According to r2SCAN+U, SrFeSbO5 (Pbam) has a density of 5.42 g/cm³ and an energy above competing phases of 68 meV/atom.

At the r2SCAN, with independent particles level, Hf2PdSb3 (P-4m2) shows a film's extinction coefficient k at 248 nm of 2.83 and a film's refractive index n at 248 nm of 2.23.

At the HSE06 level, In5SnSb3Te (P1) (remark: without spin-orbit coupling) shows a calculated band gap of 0.17 eV.

According to r2SCAN, Sc6CoTe2(10-10) (P-62m) has a surface energy of 0.75 J/m2.

According to r2SCAN+rVV10, Nd3AlSe6 (Cmc2_1) (remark: 4f moments left out) has a net magnetic moment of 0.00 μB/atom.

At the ensemble Monte Carlo (on r2SCAN's valleys corrected by HSE06, with an input set by hand) level, ZnBeTe2 (I-42d) (bands: hse06, direction: fastest, kelvin: 300, field: 100, length: 50, deformation: 0.5) (remark: with an input chosen by hand, with couplings borrowed from higher states) shows a maximum drift velocity of electrons of 1.18 10⁷ cm/s, a field at which electrons reach 90% of their maximum velocity of 37 kV/cm, a fall of the electrons' velocity between the field of its maximum and twice that field of 9 %, a drift velocity of electrons at 100 kV/cm of 1.12 10⁷ cm/s, a mean energy of electrons at 100 kV/cm of 0.366 eV and a mean velocity of electrons over their first 50 nm at 100 kV/cm of 1.56 10⁷ cm/s.

At the a model fitted to full electron-phonon transport (PBEsol, on bands fitted to HSE06's) level, InAlO3 (P63/mmc) shows a best power factor with holes, as a mean over directions, by a model fitted to full matrix elements of 12 μW/(cm K²).

When Mn4Al11 (P-1) is measured, the formation enthalpy is -318.1 kJ/mol. At the r2SCAN level, Mn4Al11 (P-1) shows a formation energy of -0.22 eV/atom.